Simulation summary

ordered TaMo0.75W0.25 (#123) was studied in PBEsol+DMFT, where its long-time d-shell moment in the paramagnet (maximum over sites) equals 0.054 μB, its largest instantaneous d-shell moment m_inst equals 1.731 μB and its mass enhancement m*/m equals 1.046.

Within DFT-PBEsol, Fe2Pd9Bi (I4/mmm) (I4/mmm order with 67% unlike pairs) (remark: not the ground state) is found to have a net magnetization of 0.74 Bohr magnetons per atom.

Within SCAN+rVV10, NbZr3SnO10 (#160) is found to have an electronic density of states near the Fermi level (within about 0.4 eV) of 0.239 states/eV per atom.

In experiments on UBi2 (P4/nmm), the ordered moment is 2.1 μB (for U). Within DFT-r2SCAN, UBi2 (P4/nmm) (remark: not the ground state) is found to have an electronic density of states near the Fermi level (within about 0.2 eV) of 1.475 states/eV per atom, a DOS spin polarization near E_F of 61.36 % and a highest spin magnetic moment among all atomic sites of 2.439 μB.